DFT results

According to B3LYP, ordered Si₀.₂₅Ge₀.₇₅ (space group P3m1) (+3% biaxial strain parallel to (0001)) (remark: doubtful: the step to a band edge, which was taken from another method's bands, may not hold here) has a computed E_g^dir of 0.292 eV.
According to DFT-PBE, Ba₅P₄ (space group Pnma) (uniaxial strain ε = +1.6% along [001]) has a computed E_g^dir of 1.025 eV.
At the HSE06@PBE level, MoSnSi (space group P3₂12) (-1% biaxial strain parallel to (0001)) shows a computed E_g^dir of 0.906 eV.
According to DFT-r2SCAN, GaAl2PAs2 (space group Cm) (on the lattice of InAl2PAs2) has a computed E_g^dir of 1.824 eV.
According to GW (G0W0@PBE), ordered Ge₀.₂₅Si₀.₇₅ (space group Pmn2₁) has a computed E_g^dir of 1.079 eV.
According to HSEsol, cinnabar-type HgSe (+2.25% (0001) biaxial strain, out-of-plane dimension fixed) has a computed E_g^dir of 1.410 eV. Experiment gives unstrained HgSe (F-43m) a band gap of 0.0 eV (zero-gap material).
According to DFT-PBEsol, PbZnSe₂ (space group P3m1) (at a pressure of 2 GPa) has a computed E_g^dir of 1.118 eV.
At the PBE0 level, ordered Sn₀.₂₅Ge₀.₇₅Se (space group Pm) (+1.5% biaxial strain parallel to (001)) shows a computed E_g^dir of 2.003 eV.
At the HSE06@PBE level, Ag₂ZnGeS₄ (space group I-4) (+0.75% biaxial strain parallel to (001)) shows a computed E_g^dir of 2.066 eV. As measured, unstrained Ag2ZnGeS4 (tetragonal, I-42m) has a band gap of 2.5 eV.
According to HSEsol, ordered Mg₀.₅Hg₀.₅Se₀.₇₅Te₀.₂₅ (space group Pm) (constrained to the Cd₂Hg₂Se₃Te lattice) has a computed E_g^dir of 0.810 eV.
At the HSE06@PBE level, Mg₃CdZn₂O₆ (space group P3m1) (at a pressure of 7.5 GPa) shows a computed E_g^dir of 3.470 eV.
According to DFT-PBEsol, ordered Sn₀.₂₅Si₀.₇₅O₂ (space group R3m) has a computed E_g^dir of 3.306 eV.
According to DFT-PBE, a 2D sheet of HgSbSeS₂ has a computed E_g^dir of 1.084 eV.
According to GW (G0W0@PBEsol), tetragonal LaOCl has a computed E_g^dir of 6.990 eV.
According to DFT-PBEsol, ordered Ga₀.₁₂₅Al₀.₈₇₅P (space group Pm) (uniaxial strain ε = -2% along [010]) has a computed E_g^dir of 1.844 eV.
According to HSE06@PBE, ordered W₀.₇₅Mo₀.₂₅Se₂ (space group P-6m2) (uniaxial strain ε = +2% along [11-20]) has a computed E_g^dir of 1.815 eV.
At the DFT-PBEsol level, a 2D sheet of Sn₃S₂Se₄ (strained +1.6% along both in-plane axes) shows a computed E_g^dir of 0.883 eV.
According to DFT-PBEsol, CsRbAu2O4 (space group Amm2) has a computed E_g^dir of 1.860 eV.
At the DFT-PBE level, antifluorite Li₂Te shows a computed E_g^dir of 3.135 eV.
According to HSE06@PBE, MgGeO2 (space group C2/m) (at 20 GPa) has a computed E_g^dir of 3.896 eV.
According to PBE0@PBE, HfSiO₄ (space group I4₁md) has a computed E_g^dir of 6.038 eV.
According to DFT-PBEsol, GaAlAs2 (space group Cm) (+1% biaxial strain in the (001) plane) has a computed E_g^dir of 0.731 eV.
At the HSE06@PBE level, MgCd₂S₃ (space group P6₃mc) (+1% biaxial strain parallel to (10-10)) shows a computed E_g^dir of 2.411 eV.
At the GLLB-SC level, rutile HfO₂ (at a pressure of 3 GPa) shows a computed E_g^dir of 6.941 eV. When HfO2 (phase not stated) at ambient pressure is measured, the smallest direct gap is 5.9 eV.
At the DFT-PBEsol level, SiO₂ (space group P3₁21) (+2.4% biaxial strain parallel to (0001)) shows a computed E_g^dir of 5.930 eV. When unstrained SiO2 (P42/mnm) is measured, the optical gap is 8.75 eV (single crystal, 290 K, optical absorption threshold).
At the DFT-PBEsol level, HfPtSi (space group F-43m) (constrained to the TiPtSi lattice) shows a computed E_g^dir of 2.217 eV.
According to r2SCAN+rVV10, ordered InP₀.₅As₀.₅ (space group Pmn2₁) (uniaxial strain ε = -1% along [100]) has a computed E_g^dir of 0.279 eV.
According to GW (G0W0@LDA), YScAlN₃ (space group P3m1) (under uniaxial strain of +2.4% in the [1-100] direction, other dimensions fixed) has a computed E_g^dir of 2.425 eV.
At the HSE06@PBE level, Ta₂O₅ (space group Pmmn) (-1.5% biaxial strain parallel to (001)) shows a computed E_g^dir of 4.952 eV. As measured, unstrained Ta2O5 (Amm2) has a band gap of 4.0 eV (powder, diffuse reflectance).
According to GW (G0W0@PBE), GaP has a computed E_g^dir of 2.687 eV. When it is measured, the smallest direct gap is 2.88 eV (0 K).
At the HSE06@PBE level, ordered W₀.₂₅Mo₀.₇₅S₁.₇₅Se₀.₂₅ (space group P3m1) shows a computed E_g^dir of 1.738 eV.
According to HSE06@PBE, θ-Al2O3 (space group C2/m) (+2% biaxial strain in the (001) plane, other dimensions held) has a computed E_g^dir of 6.126 eV. As measured, unstrained Al2O3 (α, R-3c) has a band gap of 8.8 eV (300 K).